DFT results

When RuRh2In3 (P4/mmm) is calculated with DFT-r2SCAN, the volume is 16.5 Å³/atom.
We ran HSE06+D3 on C6H18BGaO (P21/c) (at 1 GPa) and found that its volume is 7.9 Å³/atom. Experimentally, C6H18BGaO (P21/c) at ambient pressure has a volume of 9.26 Å³/atom (190 K, diffraction).
We ran DFT-PBEsol on FeCo2B (Pnma) (+1.2% (010) biaxial strain) and found that its volume is 9.2 Å³/atom.
When Pd3S (Cmcm) (uniaxial strain ε = -3% along [100]) is calculated with HISS, the volume is 15.6 Å³/atom.
When AgZnTe2 (Cm) is calculated with PET-OMAD-S (machine-learned potential), the volume is 28.9 Å³/atom.
When Ge3SnSe2Te2 (P4mm) (+0.8% uniaxial strain along [110]) is calculated with DFT-PBEsol, the volume is 25.4 Å³/atom.
When CaTiH5 (Imma) is calculated with r²SCAN+D3(BJ), the volume is 11.0 Å³/atom.
When CuCo (Pmma) is calculated with DFT-PBEsol, the volume is 10.9 Å³/atom.